Computed values

Hf$_{2}$NiGa$_{3}$ [Cm] was studied in r²SCAN, where its net moment equals 0.00 μB per atom.
Within r²SCAN, LaBi$_{3}$Ni$_{4}$O$_{12}$ [P1] (remark: the magnetic order is undecided) is found to have a net moment of 0.20 μB per atom.
Within r²SCAN, ErNiRu [Imma] (remark: 4f moments left out) is found to have a net moment of 0.00 μB per atom.
Rh$_{2}$As [Fm$\bar{3}$m] was studied in r²SCAN, where its net moment equals 0.00 μB per atom.
Li4(OH)3Br [P21/m] was studied in HSE06, where its net moment equals 0.00 μB per atom.
In experiments on Fe2NiSi (F-43m), the saturation moment per atom is 1.025 μB (inverse Heusler, Hg2CuTi type, SQUID magnetometry). inverse Heusler Fe$_{2}$NiSi was studied in r²SCAN, where its net moment equals 1.36 μB per atom.
KMo3S3 [P63/m] was studied in r²SCAN, where its net moment equals 0.00 μB per atom.
LaNiPt$_{3}$B [P6/mmm] was studied in r²SCAN, where its net moment equals 0.00 μB per atom.
Within r²SCAN, CaFe$_{5}$As$_{3}$ [P2$_{1}$/m] is found to have a net moment of 0.40 μB per atom.
Within r²SCAN, MgFeIr [Imma] is found to have a net moment of 0.00 μB per atom.
HfZr$_{3}$N [Pmn2$_{1}$] was studied in r²SCAN, where its net moment equals 0.00 μB per atom.
BaNiH$_{4}$ [Cmcm] was studied in r²SCAN, where its net moment equals 0.00 μB per atom.
LaThN$_{2}$ [R$\bar{3}$m] was studied in r²SCAN, where its net moment equals 0.00 μB per atom.
Cr$_{2}$Ir$_{2}$C [R$\bar{3}$m] was studied in PBEsol, where its net moment equals 0.00 μB per atom.
rubidium hexafluoroscandate (Rb$_{3}$ScF$_{6}$) [Fm$\bar{3}$m] was studied in r²SCAN, where its net moment equals 0.00 μB per atom.
Within r²SCAN+rVV10, Cs$_{3}$NbCl$_{8}$ [P6$_{3}$mc] is found to have a net moment of 0.00 μB per atom.
Within HSE06, CePa$_{2}$O$_{7}$ [R$\bar{3}$m] is found to have a net moment of 0.00 μB per atom.
Within r²SCAN+U, fresnoite-type K$_{2}$V$_{3}$O$_{8}$ (remark: the magnetic order is undecided) is found to have a net moment of 0.08 μB per atom.
Within LAK, CaBe$_{2}$P$_{2}$ [P$\bar{3}$m1] is found to have a net moment of 0.00 μB per atom.
ScRuSi [P$\bar{6}$2m] was studied in r²SCAN, where its net moment equals 0.00 μB per atom.
Within r²SCAN, UZrC$_{2}$ [R$\bar{3}$m] is found to have a net moment of 0.00 μB per atom.
MgTi4Co5 [P4/mmm] was studied in r²SCAN (remark: the magnetic order is undecided), where its net moment equals 0.33 μB per atom.
double perovskite Sr$_{2}$CaUO$_{6}$ was studied in r²SCAN, where its net moment equals 0.00 μB per atom.
HfMoSb$_{4}$ [Cm] was studied in HSE06, where its net moment equals 0.00 μB per atom.
Within r²SCAN, Sc$_{2}$Re$_{2}$B$_{2}$C [C2/m] is found to have a net moment of 0.00 μB per atom.
Cs$_{2}$ZrSe$_{3}$ [Cmcm] was studied in r²SCAN+rVV10, where its net moment equals 0.00 μB per atom.
Nb$_{4}$FeP [P4/mcc] was studied in PBEsol, where its net moment equals 0.00 μB per atom.
monoclinic ferric arsenate was studied in r²SCAN, where its net moment equals 0.00 μB per atom.
Within r²SCAN+rVV10, BiSb$_{3}$S$_{6}$ [P2$_{1}$/m] is found to have a net moment of 0.00 μB per atom.
Sc$_{4}$Ru$_{7}$Ge$_{6}$ [Im$\bar{3}$m] was studied in r²SCAN, where its net moment equals 0.00 μB per atom.
Cu7Ga [Fm-3m] was studied in r²SCAN, where its net moment equals 0.00 μB per atom.
Mo$_{2}$SbS$_{2}$ [P2$_{1}$/m] was studied in r²SCAN, where its net moment equals 0.00 μB per atom.